First-principles data

PBEsol run on Ba3TiO5 [I4/mcm] finished: density = 5.82 g/cm³, energy above competing phases = -6 meV/atom
r2SCAN run on Co7OsPt24 [Pm-3m, no. 221] (remark: the magnetic order is undecided) finished: net moment = 0.5 μB per atom
HSEsol run on Cs17LiPr18S36 [P3m1] finished: volume = 31 Å³ per atom
HSE06 run on AlSbO3 [P6_322, no. 182] finished: computed least direct gap = 4.62 eV
r2SCAN run on Sc2O3 [C2/m, no. 12] finished: volume = 12 Å³ per atom [lab value: Sc2O3 (Ia-3): volume 11.80 Å³/atom (diffraction)]
r2SCAN run on Na3Ga2(PO4)3 [Ia-3d, no. 230] finished: net moment = 0.0 μB per atom
r2SCAN run on Co6AlGe [P4/mmm, no. 123] finished: energy of formation = -0.1 eV per atom
r2SCAN run on CaC4 [Cmcm, no. 63] finished: density = 2.47 g/cm³, energy above competing phases = 175 meV/atom, cohesive energy = 6.47 eV/atom, states at Fermi level = 0.09 per eV per atom
r2SCAN run on BiCrO3 [R3c, no. 161] finished: net moment = 0.0 μB per atom [lab value: BiCrO3 (C2/c): saturation moment per atom 0.01 μB (in a saturating field, approximate weak net moment of antiferromagnet, below 120 K)]
an estimate of Ce³⁺'s light (r²SCAN+U ΔSCF and a learned potential's force constants, scaled to measurement) run on BaGeO3 [P2_12_12_1, no. 19] finished: estimated energy of Ce³⁺'s 5d-4f emission = 3.31 eV
r2SCAN run on Ta14Te7Se19 [P1] finished: net moment = 0.0 μB per atom
r2SCAN run on Ti2GeO6 [P321] finished: electron self-trapping energy = 0.11 eV, depth of the self-trapped electron's level = 0.75 eV